DFT results

We ran DFT-r2SCAN on ordered La2Ni3AuSi0.5Ge3.5 in I-42m, tetragonal (+2% (001) biaxial strain) and found that its atomic volume is 18 Å³ per atom.
When TaPd12 in Im-3 is calculated with rVV10, the average DOS within approximately ±0.4 eV of the Fermi level is 1.147 states/eV per atom.
Experiment gives K2Ge2Se5 (P21/c) a volume of 31.09 Å³/atom (100 K, diffraction). When K2Ge2Se5 in P21/c is calculated with vdW-DF-C09, the atomic volume is 31 Å³ per atom.
We ran DFT-HSE06 on CuSrAsF in P4/nmm, tetragonal and found that its average DOS within approximately ±0.2 eV of the Fermi level is 0.291 states/eV per atom.
We ran r2SCAN+rVV10 on ordered Sc0.25Ga0.5Al0.25N in Pm, monoclinic and found that its average electron effective mass is 0.28 m₀.
We ran DFT-HSE06 on ordered Mg0.5Zn0.5TaPt2 in R-3m, rhombohedral (remark: doubtful: it includes the strain energy of another functional's geometry) and found that its formation energy is -0.7 eV per atom.
When Ga2In3NAs4 in Cm, monoclinic is calculated with DFT-r2SCAN, the computed band gap is 0.0 eV.
When ZrTe (P-6m2) is measured, the volume is 23.68 Å³/atom (diffraction). When ZrTe in P6_3mc, hexagonal is calculated with DFT-r2SCAN, the atomic volume is 29 Å³ per atom.
When SnGeSi2O8 in Pm (on the lattice of TiGeSi2O8) is calculated with LAK, the average electron effective mass is 0.41 m₀.
We ran PBEsol+DMFT on Co3SmB2 in P6/mmm, hexagonal and found that its maximum long-time d-shell magnetic moment in the paramagnetic phase is 0.138 μB, its largest instantaneous d-shell magnetic moment is 1.417 μB and its quasiparticle mass enhancement factor m*/mb is 1.338.
We ran DFT-r2SCAN on CoIrRu4Si2 in P-4m2, tetragonal and found that its average DOS within approximately ±0.2 eV of the Fermi level is 0.835 states/eV per atom, its spin polarization P close to the Fermi level is 8.16 % and its maximum spin magnetic moment on a single atom is 1.877 μB.
We ran DFT-PBEsol on IrMgKCl6 in P312, trigonal (keeping the RbMgIrCl6 lattice) and found that its average distance from each atom to its closest neighbor is 2.462 Å and its ⟨dNN⟩ (K site, 6-fold coordination) is 3.242 Å.
We ran PET-OMAD-S (machine-learned potential) on La3In3Se2S4 in P1 and found that its formation energy is -1.3 eV per atom.
We ran rVV10 on Xe in P6_3/mmc, hexagonal and found that its single-crystal elastic constant C13 is 3.05 GPa, its single-crystal elastic constant C33 is 12.33 GPa, its single-crystal elastic constant C44 is 2.73 GPa and its polycrystalline Poisson's ratio ν (Hill average) is 0.281.
When FePtCo4 in Pmm2, orthorhombic is calculated with EAM (force field) (remark: without LO-TO splitting), the maximum zone-center phonon frequency (no LO-TO splitting) is 296 1/cm.
When Zn2ScPN4 in I-4 is calculated with DFT-HSE06, the atomic volume is 11 Å³ per atom.